Calculated properties

When CaSnTe2 (space group R-3m, rhombohedral) is calculated with PBEsol, the elastic constant C13 is 33.64 GPa, the elastic constant C33 is 66.55 GPa, the elastic constant C44 is 38.33 GPa, the Poisson's ratio (Hill average) is 0.260, the longitudinal speed of sound in a polycrystal is 3.737 km/s and the transverse speed of sound in a polycrystal is 2.127 km/s.
When TaInS2 (space group P-6m2, hexagonal) (+1.2% axial strain in the [0001] direction) is calculated with r2SCAN, the resistivity from phonons at 300 K (in the basal plane) is 37.71 μΩ cm, the resistivity from phonons at 300 K (along c) is 58.09 μΩ cm, the electron-phonon coupling constant λ is 0.581 and the electrons' mean free path at 300 K is 5.825 nm.
We ran rVV10 on ZrTiSnSe6 (space group P3m1, trigonal) (+1% axial strain in the [0001] direction) and found that its density of states within about 0.2 eV of the Fermi level is 0.153 states/eV per atom, its energy relative to the unstrained cell is 0.252 meV/atom and its uniaxial stress, positive in tension is 0.339 GPa.
We ran PBEsol on V2Ag3Zn (space group P4/mmm) (remark: not the ground state; doubtful) and found that its bulk modulus is 146 GPa.
When Si2CN4 (space group Aea2) (+1% biaxial strain in the (001) plane) is calculated with PBEsol, the lowest optical phonon at the zone centre (negative if imaginary) is 114.4 cm⁻¹, the mean electronic relative permittivity is 3.580 and the long-wavelength refractive index (mean over directions) is 1.892.
When Ba3PtAu2As3 (space group R32) is calculated with r²SCAN+D3(BJ), the volume is 26.6 Å³/atom.
We ran PBEsol on Cd6HgS6Se (space group R3m, rhombohedral) and found that its hole mass (harmonic mean over directions) is 0.205 m_e, its shear modulus (Hill average) is 17.03 GPa, its Young's modulus (Hill average) is 46.65 GPa, its elastic constant C11 is 88.37 GPa and its elastic constant C12 is 48.25 GPa.
When PtCoNi2Si2 (space group P4mm, tetragonal) is calculated with HSE06, the elastic constant C44 is 77.33 GPa, the Poisson's ratio (Hill average) is 0.352, the longitudinal speed of sound in a polycrystal is 5.723 km/s, the transverse speed of sound in a polycrystal is 2.738 km/s and the elastic Debye temperature is 403.5 K.
We ran r²SCAN+D3(BJ) on Cd3Te2Cl2 (space group I213, cubic) and found that its formation energy is -0.83 eV/atom.
We ran HSE12s on Ag2Cu (space group I4/mmm) (remark: without LO-TO splitting) and found that its highest zone-center phonon frequency is 165 cm-1.
When Ge3Si6C (space group Cm, monoclinic) (+1.5% axial strain in the [001] direction) is calculated with r²SCAN+rVV10, the volume is 18.9 Å³/atom.
We ran HISS on MnCo3 (space group R-3m, rhombohedral) and found that its net magnetic moment is 2.50 μB/atom. As measured, Co0.75Mn0.25 (alloy, Fm-3m) has a saturation moment per atom of 0.5 μB (magnetisation).
When Ba2Au (space group R-3m, rhombohedral) is calculated with HSE06, the density of states within about 0.2 eV of the Fermi level is 0.834 states/eV per atom and the mean Fermi velocity is 4.206 10⁵ m/s.
When I8BrCl3 (space group P1, triclinic) is calculated with DD-r²SCANH, the calculated smallest direct gap is 2.691 eV.
When K2RbYI6 (space group R3, rhombohedral) is calculated with PET-MAD-S 1.6 (machine-learned potential) (remark: without LO-TO splitting), the highest zone-center phonon frequency is 149 cm-1.
We ran r2SCAN on HfZrMoCo (space group P4mm, tetragonal) (in the unit cell of HfZrMoRh) and found that its mean distance to the nearest neighbour is 2.838 Å and its mean distance from the Co site to its 8 nearest neighbours is 2.834 Å.
When AgGaTe2 (space group I-42d) (+3% biaxial strain in the (110) plane) is calculated with PET-OMat-S (machine-learned potential) (remark: without LO-TO splitting), the highest zone-center phonon frequency is 182 cm-1.
When Na2Rh (space group Fm-3m, cubic) is calculated with r²SCAN+SOC, the net magnetic moment is 0.33 μB/atom.
We ran TM on CsNaSn2O3 (space group C2, monoclinic) and found that its hole mass (harmonic mean over directions) is 0.746 m_e.
We ran PBEsol on YHSSe (space group P21/m, monoclinic) and found that its static dielectric constant is 12.1.
We ran BEEF-vdW on Cs4Cu3Ag (space group Pmm2, orthorhombic) and found that its volume is 44.8 Å³/atom.
When Nb5Ag (space group Cmmm) is calculated with HSEsol, the calculated band gap is 0.00 eV.
When LiTiIrSn (space group F-43m, cubic) (in the unit cell of LiHfIrSn) is calculated with AM05, the lowest optical phonon at the zone centre (negative if imaginary) is 145.2 cm⁻¹, the mean electronic relative permittivity is 20.55, the long-wavelength refractive index (mean over directions) is 4.533 and the birefringence (extraordinary less ordinary index) is 0.000.
We ran HSE06 on ScPd2Sb (space group I4/mmm, tetragonal) and found that its calculated band gap is 0.00 eV.